DFT results

## layered perovskite Sr2RuO4 (I4/mmm)
r2SCAN results
isotropic shear modulus: 77.5 GPa
isotropic Young's modulus: 198 GPa
elastic constant C11: 308 GPa
elastic constant C12: 61.6 GPa
elastic constant C13: 80.5 GPa
elastic constant C33: 255 GPa
measured: shear modulus 66.8 GPa (a Voigt average, at room temperature, from the elastic constants, on a single crystal), C11 232 GPa (single crystal, 300 K, resonant ultrasound spectroscopy), C12 128 GPa (single crystal, 4 K, pulse-echo ultrasound), C13 71 GPa (300 K, resonant ultrasound spectroscopy), C33 257.2 GPa (tetragonal layered perovskite, single crystal, 4 K, resonant ultrasound spectroscopy)

## LaNi12B6 (Cmc21)
rVV10 results
spin moment of Ni: 0.00 μB